Simulation summary

GaNbO₄ (gallium orthoniobate) (P2₁/c, No. 14) by PBEsol => calculated smallest direct gap 2.333 eV
Ca₂ScVO₆ (calcium scandium vanadium oxide) (I4/m, No. 87), biaxial ε∥ = -1%, (001) plane by HSE06 => calculated smallest direct gap 3.008 eV
ordered Al₀.₂₅Ga₀.₇₅P (P4̄3m, No. 215) by LDA => calculated smallest direct gap 1.468 eV
ZnSn3O4 (P4mm), at 4.5 GPa by HSE06@PBE => calculated smallest direct gap 2.244 eV
MgCdZn₂O₄ (magnesium cadmium zinc oxide) (P3m1, No. 156), biaxial ε∥ = +0.75%, (112̄0) plane by WC => calculated smallest direct gap 0.457 eV
Y₂GaAlO₆ (yttrium gallium aluminum oxide) (R3, No. 146) by HSE06 => calculated smallest direct gap 6.364 eV
Hf₃SiO₈ (C2/m, No. 12) by LDA => calculated smallest direct gap 2.600 eV
MoSe₂ (molybdenum(IV) selenide), 2D slab, uniaxial ΔL/L0 = +0.5% along the in-plane direction orthogonal to a shortest lattice vector by HSE06 => calculated smallest direct gap 2.039 eV
ZrO2 (P42/nmc), -1% biaxial strain in the (001) plane by HSE06@PBE => calculated smallest direct gap 6.220 eV [experiment: ZrO2 (tetragonal, P42/nmc): smallest direct gap 5.87 eV (film, nanostructure, 5 nm layers in Al2O3 nanolaminate, Al2O3 absorption subtracted, optical transmission and reflection)]
HfSnS4 (P2/m), +3% biaxial strain in the (100) plane, other dimensions held by HSE06 => calculated smallest direct gap 0.954 eV
SnCdO₂ (tin cadmium oxide) (P2₁/m, No. 11) by HSE06@PBE => calculated smallest direct gap 1.571 eV
TiO₂ (titanium(IV) oxide) (P3₂21, No. 154) by r2SCAN => calculated smallest direct gap 4.010 eV [experiment: TiO2 (anatase, I41/amd): smallest direct gap 3.5 eV]
cubic perovskite barium metastannate, uniaxial strain ε = +0.5% along [001] by HSE06@PBE => calculated smallest direct gap 2.907 eV [experiment: unstrained BaSnO3 (cubic perovskite, Pm-3m): smallest direct gap 3.57 eV (single crystal, 300 K, STEM-EELS)]
PbClBr (P4/nmm, No. 129) by LDA => calculated smallest direct gap 2.741 eV
Mg2PbSiP4 (I-4), at 10 GPa by WC => calculated smallest direct gap 1.589 eV
cinnabar-type HgSe (P3221), on the lattice of HgS by HSE06 => calculated smallest direct gap 1.093 eV [experiment: unstrained HgSe (F-43m): band gap 0.0 eV (zero-gap material)]
InGa₅N₆ (indium gallium nitride) (P31m, No. 157), biaxial ε∥ = -2%, (101̄0) plane by HSE06@PBE => calculated smallest direct gap 2.717 eV
PbCdTe2 (C2/m), -1.5% biaxial strain in the (001) plane, other dimensions held by HSE06 => calculated smallest direct gap 0.909 eV
ordered GaTe₀.₅Se₀.₅ (R3m, No. 160), biaxial ε∥ = -0.5%, (0001) plane by HSE06@PBE (remark: doubtful: the step to a band edge, which was taken from another method's bands, may not hold here) => calculated smallest direct gap 0.761 eV [experiment: GaTe0.5Se0.5 (alloy, monoclinic, C2/m): band gap 1.8 eV (nanostructure, photoluminescence)]
Pb₂ZrTiO₆ (lead zirconate titanate 50/50) (I4mm, No. 107), biaxial ε∥ = -2%, (001) plane by PBEsol => calculated smallest direct gap 2.744 eV
ordered Sn₀.₂₅Si₀.₇₅O₂ (Immm, No. 71) by HSE06@PBE => calculated smallest direct gap 5.583 eV
MgZnGeO₄ (I2₁2₁2₁, No. 24), +2.4% [010] uniaxial strain, lateral dimensions fixed by PBEsol+D3 => calculated smallest direct gap 2.301 eV
ScTiTaO₆ (scandium titanium tantalum oxide) (P4₂nm, No. 102) by HSE06 => calculated smallest direct gap 3.827 eV
TiAsCl (P3m1, No. 156), biaxial ε∥ = +3%, (0001) plane by LDA => calculated smallest direct gap 0.891 eV